Simulation summary

Compound	Symmetry	Case	measured	Functional	Average volume per atom [Å³ per atom]
SSeSr₂	P4/mmm, no. 123	-	-	PET-MAD-S 1.6+D3(BJ) (machine-learned potential)	28.7
BaBi₂InLi	I4̄m2, no. 119	-	-	PBEsol	31.0
GaAl4N2P3	I-4m2	-3.6% biaxial strain in the (001) plane	-	PET-OMat-S (machine-learned potential)	15.5
Sc2HfN	Immm	-	-	r2SCAN+SOC	18.1
Si3C	C2/m	+1.5% biaxial strain in the (001) plane	-	HSE06	15.2
BiCa₄NTe	Cmcm, no. 63	-	-	r2SCAN+rVV10	26.2
CdCu₂GeSeTe₃	Cm, no. 8	biaxially strained by -0.75% in the (001) plane	-	SG4	26.3
Al₃GaN₃P	Amm2, no. 38	at p = 6 GPa	-	PBEsol	12.3
Hf2GaC	P63/mmc	-	-	rev-vdW-DF2	16.1
BaCuGaPd	R3m, no. 160	biaxially strained by +3% in the (0001) plane	-	rev-vdW-DF2	24.7
GeN₈Si₅	F4̄3m, no. 216	at p = 4 GPa	-	PBEsol	8.4
Ti8Fe3Ni	P422	-	-	PBEsol	14.5
O₆RuSr₂Zn	C2/m, no. 12	-	-	MACE-MPA-0 (machine-learned potential)	12.8
Al₃InP₄	P4̄3m, no. 215	-	-	PBEsol	21.6
AgAsMgO₄	Cmcm, no. 63	-	-	MACE-MPA-0+D3(BJ) (machine-learned potential)	12.3
As₂Ba₂Sr	P3̄m1, no. 164	-	-	PBEsol	35.0
PbSi₃Sn₄	R3m, no. 160	-	-	LDA	28.0
AuHf₂Mo	P4/mmm, no. 123	-	-	r2SCAN	18.7
BeHg₃Te₄	I4̄2m, no. 121	-	-	PBEsol	30.8
Mg₅SSeTe₃	R3m, no. 160	-	-	r2SCAN	29.8
CdNaS₂Tl	C2/m, no. 12	-	-	PET-OMAD-S+D3(BJ) (machine-learned potential)	23.5
CuPt	P4/mmm, no. 123	-	-	HISS	13.6
Ca2PdIn	P4/mmm	-	-	rev-vdW-DF2	24.8
delta-AuSn	P63/mmc	-2.4% biaxial strain in the (0001) plane	unstrained AuSn (P63/mmc): volume 22.35 Å³/atom (diffraction)	r2SCAN	22.3
AlMoTaTi	Cmm2, no. 35	-	-	GAM	16.4
In₂LaRh₂Zn	Cccm, no. 66	-	-	HSE06	20.4
Mg₃O₄Zn	Pm3̄m, no. 221	-	-	LDA	9.2
TaGeSi	I4mm	-	-	BEEF-vdW	15.6
AgAu₄In	C2/m, no. 12	-	-	PET-OMAD-S (machine-learned potential)	17.5
Au₂BaMgZn	I4̄m2, no. 119	-	-	optB86b-vdW	23.7
Mo3AsP2	R32	-	-	r2SCAN	15.0
H₄OY₂	R3̄m, no. 166	-	-	HSEsol	9.4